Computed values

Formula  Symmetry  Case  Theory  Remark  Result  experiment
zinc blende iron(II) oxide  #216  -  MACE-MPA-0 (machine-learned potential)  not the ground state  V/N 13.2 Å^3/atom  FeO (R-3m): volume = 10.04 Å³/atom (12 K, diffraction)
TaRu  #123  -  PBEsol  -  electronic density of states near the Fermi level (within about 0.2 eV) 0.981 states/eV per atom; Fermi velocity averaged over the Fermi surface 4.993 10⁵ m/s  -
CaCdIn10  #191  -  LDA  -  V/N 27.1 Å^3/atom  -
MoZrTi2Si4  Pmmm  on the lattice of HfZrTi2Si4  r2SCAN  -  electronic density of states near the Fermi level (within about 0.2 eV) 0.506 states/eV per atom  -
RuNiSi4  R-3m  -  WC  -  electronic density of states near the Fermi level (within about 0.2 eV) 0.347 states/eV per atom  -
Sr2ZrHfO6  #8  -  SevenNet-l3i5 (machine-learned potential)  doubtful  V/N 14.5 Å^3/atom  -
Fe2Co3Au3  #47  -  PBE  -  distance from Fe to its farthest first-shell neighbor 2.809 Å  -
tantalum pentoxide  #59  biaxially strained by +2.25% in the (001) plane  PBEsol  -  cell parameter a 3.925 Å; b-axis length 13.29 Å; c lattice constant 3.851 Å; mass density 7.309 g/cm3; distance from Ta to its farthest first-shell neighbor 2.244 Å  unstrained Ta2O5 (orthorhombic): density = 8.02 g/cm³ (theoretical density)
InSbTe3  #8  P = 1 GPa  LDA  -  electronic density of states near the Fermi level (within about 0.2 eV) 0.294 states/eV per atom  -
hafnium disulfide  #186  -  LDA  -  hole effective mass mh* harmonically averaged over directions 0.744 mₑ  -
HfSn3S8  #115  P = 1.5 GPa  r2SCAN+D3(BJ)  -  volume change -3.086 %  -
hexagonal diamond silicon  -  -0.5% axial strain in the [1-100] direction  PW91  -  V/N 20.4 Å^3/atom  unstrained Si (Fd-3m): volume = 20.02 Å³/atom (298 K, diffraction)
InGa2AlP4  #8  -  LDA  -  V/N 21.2 Å^3/atom  -
Ba4La2Ni6O13  #69  -  PBE+U  -  largest on-site spin moment 1.770 μ_B  -
ordered Hf0.75Ti0.25O2  #38  keeping the Hf3ZrO8 lattice  LDA  doubtful  average electron effective mass 2.53 mₑ  -
TbCo2P2  #129  -  PBE  -  heat of formation -1.02 eV/atom  -
arsenic triselenide  -  isolated sheet, uniaxial strain of +1.2% parallel to the shortest primitive vector  HSE06+D3(BJ)  -  calculated Eg 1.20 eV  -
MnCoSb2As2  #6  P = 16 GPa  PBE  -  electronic density of states near the Fermi level (within about 0.2 eV) 0.523 states/eV per atom; spin polarization near EF -58.38 %; largest on-site spin moment 0.716 μ_B  -
wurtzite AlN  P63mc  +1.2% shear strain between [0001] and [1-100]  PBE  -  calculated Eg 4.05 eV  unstrained AlN (P63mc): band gap = 6.19 eV (7 K)
ordered Hf0.5Ti0.5Se2  #115  P = 4 GPa  PBEsol  -  calculated Eg 0.00 eV  -
Cu3Co2Ni  #164  -  PBEsol  -  V/N 10.9 Å^3/atom  -
KFeBr4  #123  -  r2SCAN  -  mass density 3.250 g/cm3; mean distance to the closest neighbouring atom 2.748 Å; cell parameter a 5.046 Å; c lattice constant 8.319 Å; average distance from the K site to its 8 nearest neighbors 3.934 Å  -
Au4CuIn2Sn  Pmm2  at 16 GPa  PBEsol  -  electronic density of states near the Fermi level (within about 0.2 eV) 0.295 states/eV per atom  -
1T-HfSe2  P-3m1  -  TPSS  -  calculated smallest direct gap 1.447 eV  smallest direct gap = 2.02 eV (1T, reflectivity)